Computed values

Formula  Space group  experiment  Method  Calculated direct band gap [eV]
Bi2GeTe4  R-3m, rhombohedral  band gap 0.2 eV  r²SCAN  1.06
CdBr2 (cadmium bromide)  R-3m, rhombohedral  -  HSE06  4.07